Computed values

PBE predicts that hcp cobalt (space group P6₃/mmc) has a near-Fermi-level density of states (DOS, window half-width ≈ 0.4 eV) of 0.974 states/eV per atom, a spin polarisation near the Fermi level of -49.54 % and a maximum local spin moment of 1.561 μ_B. When it is measured, the ordered moment is 1.71 μB (powder, for Co). PBEsol predicts that platinum substituting for iron (Pt(Fe)) (8-fold site) in Fe₅Rh₄Co (space group P4/m) (20% Pt-doped) (remark: doubtful: the average over energy may be far from the value at the Fermi level itself, and can even change the other way) has a near-Fermi-level density of states (DOS, window half-width ≈ 0.4 eV) of 1.029 states/eV per atom and a spin polarisation near the Fermi level of -21.56 %. SCAN predicts that ordered W₀.₅Mo₀.₅GeSi (space group P4mm) has a near-Fermi-level density of states (DOS, window half-width ≈ 0.4 eV) of 0.162 states/eV per atom. r²SCAN gives Cr3Si-type triniobium aluminide a near-Fermi-level density of states (DOS, window half-width ≈ 0.4 eV) of 1.204 states/eV per atom. MS2 predicts that Br substituting for S in Hf2S (space group P63/mmc) (1 in 8) has a near-Fermi-level density of states (DOS, window half-width ≈ 0.4 eV) of 0.479 states/eV per atom. PBEsol gives AuAgSb (space group P4/nmm) a near-Fermi-level density of states (DOS, window half-width ≈ 0.4 eV) of 0.302 states/eV per atom. PBE predicts that RuCoAl₄ (space group I4/mmm) has a near-Fermi-level density of states (DOS, window half-width ≈ 0.4 eV) of 0.419 states/eV per atom and a maximum zone-centre phonon frequency ω_max of the modelled cell of 446.6 cm-1. PBE+D3 gives Al₁₀Ga₂C₃ (space group C2) a near-Fermi-level density of states (DOS, window half-width ≈ 0.4 eV) of 0.186 states/eV per atom. PBE predicts that a neutral missing hafnium atom (v(Hf)) in ordered Hf₀.₅Ti₀.₅Si₂ (space group F222) (36-atom host supercell) has a near-Fermi-level density of states (DOS, window half-width ≈ 0.4 eV) of 0.418 states/eV per atom. optB88-vdW gives a substitutional nickel atom (Ni(Pd)) in fcc palladium (1/27 substitution) (remark: doubtful) a near-Fermi-level density of states (DOS, window half-width ≈ 0.4 eV) of 1.598 states/eV per atom. PBE gives Sn substituting for Al (next to 8 Al and 4 Mo) in NbMoAl6 (space group P4/mmm) (1 in 24) a near-Fermi-level density of states (DOS, window half-width ≈ 0.4 eV) of 0.382 states/eV per atom. PBEsol predicts that Si₂GeC (space group P4̄m2) has a near-Fermi-level density of states (DOS, window half-width ≈ 0.4 eV) of 0.186 states/eV per atom and a maximum zone-centre phonon frequency ω_max of the modelled cell of 612.3 cm-1.